DFT results

| crystal | space group | case | functional | remark | result | observed |
|---|---|---|---|---|---|---|
| pyrite-type GeN2 | - | bromine dopant on a germanium site, 1 in 8 | HSE | - | calculated HOMO-LUMO energy gap ΔE_HL 0.732 eV; net μ_spin per cell 1 Bohr magnetons; largest single-site spin moment (m_max) 0.269 Bohr magnetons | - |
| SrCu4Sn | F-43m | iron dopant on a copper site, 1 in 16 | GGA-PBEsol | doubtful: the moment doesn't fit the electron count, so bands are partly filled on this k-mesh | calculated HOMO-LUMO energy gap ΔE_HL 0.000 eV | - |
| RbAlC2O6 | R-3 | neutral rubidium monovacancy, 40-atom cell | r²SCAN0 | - | calculated HOMO-LUMO energy gap ΔE_HL 0.000 eV; net μ_spin per cell 1 Bohr magnetons; largest single-site spin moment (m_max) 0.069 Bohr magnetons | - |
| Ga5N2PAs2 | Cm | neutral gallium monovacancy (next to 1 N), 30-atom cell | HSE | - | calculated HOMO-LUMO energy gap ΔE_HL 0.000 eV | - |
| Cd8SSe2Te5 | Pmm2 | Sb substituting for Te (site 1 of 3), 1 in 10 | GGA-PBEsol | - | calculated HOMO-LUMO energy gap ΔE_HL 0.000 eV | - |
| ordered InAs0.875Sb0.125 | P-4m2 | silicon dopant on an indium site (next to 3 As and 1 Sb), 1 in 16 | r²SCAN | - | calculated HOMO-LUMO energy gap ΔE_HL 0.000 eV | - |
| ZrSSe | P63mc | bismuth dopant on a sulfur site, 1 in 8 | HSE06+D3(BJ) | - | calculated HOMO-LUMO energy gap ΔE_HL 0.000 eV | - |
| MgAuCuO4 | Imma | calcium dopant on a magnesium site, 1 in 4 | HSE | - | calculated HOMO-LUMO energy gap ΔE_HL 1.517 eV | - |
| TiSn4S5Se5 | - | atomically thin sheet | GGA-PBEsol | doubtful: it relaxed to a cell whose proportions differ from the given one's by over 8% | calculated HOMO-LUMO energy gap ΔE_HL 0.099 eV | - |
| HgZn3S3Te | R3m | neutral sulfur monovacancy (site 1 of 3), 32-atom cell | HSE | - | calculated HOMO-LUMO energy gap ΔE_HL 0.000 eV | - |
| In7As6Sb | P1 | neutral indium monovacancy (site 6 of 7), 28-atom cell | AM05 | - | calculated HOMO-LUMO energy gap ΔE_HL 0.000 eV | - |
| β-As2Te3 | - | silver dopant on a tellurium site (3-fold site), 1 in 21 | HSE06+D3(BJ) | - | calculated HOMO-LUMO energy gap ΔE_HL 0.000 eV | - |
| CaPtAs | Pmc21 | hafnium dopant on a calcium site (next to 4 As and 6 Pt), 1 in 8 | HSE | - | calculated HOMO-LUMO energy gap ΔE_HL 0.000 eV | - |
| Sb4Te3 | C2/m | - | sX-LDA | - | calculated HOMO-LUMO energy gap ΔE_HL 0.000 eV | - |
| SnGe2Si5 | Amm2 | - | GFN1-xTB (tight binding) | - | calculated HOMO-LUMO energy gap ΔE_HL 0.000 eV | - |
| TiIrCoSi | F-43m | Mg substituting for Ti, 25% Mg | vdW-DF-C09 | not the ground state | calculated HOMO-LUMO energy gap ΔE_HL 0.000 eV | - |
| GaAlB2N4 | P3m1 | lead dopant on a gallium site (site 2 of 2), 25% Pb | GGA-PBEsol | - | calculated HOMO-LUMO energy gap ΔE_HL 0.000 eV | - |
| Pb8Sn4S9BrSe2 | Cm | far pair | rev-vdW-DF2 | - | calculated HOMO-LUMO energy gap ΔE_HL 0.000 eV | - |
| NaTaN2 | I-42d | Si substituting for N, 1 in 16 | HSE | - | calculated HOMO-LUMO energy gap ΔE_HL 1.184 eV; net μ_spin per cell 1 Bohr magnetons; largest single-site spin moment (m_max) 0.316 Bohr magnetons | - |
| VMo2CrO6 | R3 | neutral molybdenum interstitial, 40-atom cell | HSE | doubtful: the moment doesn't fit the electron count, so bands are partly filled on this k-mesh | calculated HOMO-LUMO energy gap ΔE_HL 0.000 eV; net μ_spin per cell 3 Bohr magnetons; largest single-site spin moment (m_max) 2.463 Bohr magnetons | - |
| GeHfO3 | R3m | aluminum dopant on a germanium site, 1 in 7 | GGA-PBEsol | - | calculated HOMO-LUMO energy gap ΔE_HL 1.213 eV | - |
| ordered Sn0.0625Ge0.75Si0.1875 | Pm | - | GFN1-xTB (tight binding) | - | calculated HOMO-LUMO energy gap ΔE_HL 0.083 eV | - |
| NaGeP | P63mc | neutral phosphorus monovacancy, 24-atom cell | TM | - | calculated HOMO-LUMO energy gap ΔE_HL 0.000 eV | - |
| Zn7S3Se4 | R3m | phosphorus dopant on a selenium site (site 2 of 4), 1 in 12 | sX-LDA | - | calculated HOMO-LUMO energy gap ΔE_HL 0.000 eV | - |
| wolframite-type NiMoO4 | - | - | GGA-PBEsol | not the ground state | calculated HOMO-LUMO energy gap ΔE_HL 0.097 eV; calculated maximum bandgap in the neighbourhood of the Fermi energy 0.392 eV | band gap = 1.7 eV (polycrystal, 295 K, optical reflectance edge) |
| Ag2HgSnS2Te2 | C2 | iodine dopant on a sulfur site, 1 in 8 | TM | - | calculated HOMO-LUMO energy gap ΔE_HL 0.000 eV | - |
| β-InSe | - | cadmium dopant on a selenium site, 1 in 16 | vdW-DF2 | - | calculated HOMO-LUMO energy gap ΔE_HL 0.185 eV | - |
| ReSSe | I-4m2 | bromine dopant on a sulfur site, 1 in 8 | HSE | - | calculated HOMO-LUMO energy gap ΔE_HL 0.544 eV; net μ_spin per cell 1 Bohr magnetons; largest single-site spin moment (m_max) 0.540 Bohr magnetons | - |
| Cd7SnS2Se6 | Cm | neutral cadmium monovacancy (site 6 of 7), 32-atom cell | HSE | - | calculated HOMO-LUMO energy gap ΔE_HL 0.000 eV | - |
| FrRuF6 | R-3m | neutral fluorine interstitial, 24-atom cell | r²SCAN | - | calculated HOMO-LUMO energy gap ΔE_HL 0.371 eV | - |
| Ba2GeNAs | P21/m | - | N12 | - | calculated HOMO-LUMO energy gap ΔE_HL 0.000 eV | - |
| In2Sb2S3Te3 | R3m | - | LDA | - | calculated HOMO-LUMO energy gap ΔE_HL 0.154 eV | - |